Simulation summary

rhombohedral TiCr3Mg4N8 [R-3m, No. 166] | DFT-PBEsol | maximum local magnetic moment: 1.48 Bohr magnetons | magnetic polarization J: 0.00 T | magnitude of the spin polarisation P at the Fermi energy: 0.00 % | min(E_non-FM) − EFM: -18 meV per magnetic atom
monoclinic V8Ta6Ge3C10As3 [Pm, No. 6] | DFT-r2SCAN (remark: the magnetic order is undecided) | maximum local magnetic moment: 0.28 Bohr magnetons | magnitude of the spin polarisation P at the Fermi energy: 4 %
rhombohedral Ti6Zr2EuBa7O24 [R3m, No. 160] | DFT-r2SCAN (remark: the magnetic order is undecided) | maximum local magnetic moment: 6.71 Bohr magnetons | magnetic polarization J: 0.15 T | min(E_non-FM) − EFM: 0.0 meV per magnetic atom
hexagonal MnHfP [P-62m, No. 189] | DFT-r2SCAN (remark: the magnetic order is undecided) | maximum local magnetic moment: 2.60 Bohr magnetons | magnetic polarization J: 0.00 T | magnitude of the spin polarisation P at the Fermi energy: 0.00 % | min(E_non-FM) − EFM: -94.6 meV per magnetic atom; vs experiment: MnHfP (orthorhombic TiNiSi-type, Pnma): saturation moment per atom 0.6667 μB (2 K, magnetometry)
rhombohedral Hf4Ca3NaN8 [R-3m, No. 166] | DFT-r2SCAN (remark: the magnetic order is undecided) | maximum local magnetic moment: 0.10 Bohr magnetons | magnetic polarization J: 0.04 T | magnitude of the spin polarisation P at the Fermi energy: 37 %
Co2AlB2 [Cmmm] | DFT-r2SCAN | maximum local magnetic moment: 0.55 Bohr magnetons | magnetic polarization J: 0.00 T | magnitude of the spin polarisation P at the Fermi energy: 0.00 % | min(E_non-FM) − EFM: -7 meV per magnetic atom
Rh3Bi2 [C2/m] | r²SCAN+rVV10 (remark: the magnetic order is undecided) | maximum local magnetic moment: 0.53 Bohr magnetons | magnetic polarization J: 0.00 T | magnitude of the spin polarisation P at the Fermi energy: 0.00 %
monoclinic NiMgO2 [C2/m, No. 12] | r²SCAN+U | maximum local magnetic moment: 1.67 Bohr magnetons | magnetic polarization J: 0.00 T | min(E_non-FM) − EFM: -63 meV per magnetic atom